Si-I; rSCAN; calculated band gap 0.8 eV [experiment: band gap = 1.12 eV (cubic, 298 K)]
SiAs2O7 (space group P63/m); HSE06@PBE; calculated band gap 4.8 eV
Co3IrSi4 (space group R3, No. 146), -3% equibiaxial strain in (0001); r2SCAN; calculated band gap 0.0 eV
NaSbTe2 (space group P3m1, No. 156); GW (G₀W₀@PBE); calculated band gap 0.6 eV [experiment: NaSbTe2 (alloy, Fm-3m): band gap = 0.47 eV]